Simulation summary

[DFT-LDA] CuAu-ordered InCuS2: Voigt–Reuss–Hill shear modulus = 28.98 GPa, Young's modulus (Voigt–Reuss–Hill average) = 77.73 GPa, elastic stiffness coefficient c11 = 131.3 GPa, elastic stiffness coefficient c12 = 44.59 GPa, elastic stiffness coefficient c13 = 69.21 GPa
[r2SCAN meta-GGA] AlSc2Bi2N5 [R3m]: lowest Γ-point phonon frequency excluding acoustic modes (imaginary reported as negative) = 24.34 1/cm
[r2SCAN+rVV10] Sn2Se3 [P-3m1]: DOS within ~0.2 eV of EF = 0.378 states/eV per atom
[r2SCAN meta-GGA] MgSi2O5 [Cmcm]: theoretical band gap = 5.13 eV
[r2SCAN meta-GGA] GaAgSc [P-6m2]: V/N = 18.4 Å³/atom
[r2SCAN meta-GGA] Ga3Pd2Ca [P6/mmm]: V/N = 17.7 Å³/atom
[SOGGA] Cd2SiO4 [P-3m1]: formation energy = -1.78 eV/atom
[HSE06 hybrid DFT] Ga3ZnSi4 [Imm2]: theoretical band gap = 0.00 eV
[r2SCAN meta-GGA] ordered CdSe0.5Te0.5 [I-42d]: lowest Γ-point phonon frequency excluding acoustic modes (imaginary reported as negative) = 38.51 1/cm
[r2SCAN+D3(BJ)] ordered GaTe0.75Se0.25 [P3m1], at 3 GPa (remark: without LO-TO splitting): ω_max(Γ) = 309 1/cm
[DFT (PBEsol)] ZrO2 [P4_2/nmc], uniaxially strained by -2% along [001]: V/N = 10.9 Å³/atom [experiment: unstrained ZrO2 (P42/nmc): volume 11.16 Å³/atom (diffraction)]
[r2SCAN+D3(BJ)] ordered Mg0.5Hg0.5S [R-3m]: V/N = 23.6 Å³/atom
[DFT-LDA] K2AgSbO4 [I-4], -2% biaxial strain in the (001) plane: ΔE vs. the undeformed cell = 3.460 meV/atom, average of the two in-plane principal stresses (tension taken as positive) = -1.429 GPa
[PET-OMAD-S (machine-learned potential)] LaTaNbIr2 [I-4m2]: V/N = 20.8 Å³/atom
[HISS] orthorhombic SnS [Pnma]: theoretical minimum direct band gap = 1.968 eV [experiment: smallest direct gap 1.5 eV (orthorhombic alpha)]
[PBEsol+SOC] LaCo2As2 [Fmmm]: theoretical band gap = 0.00 eV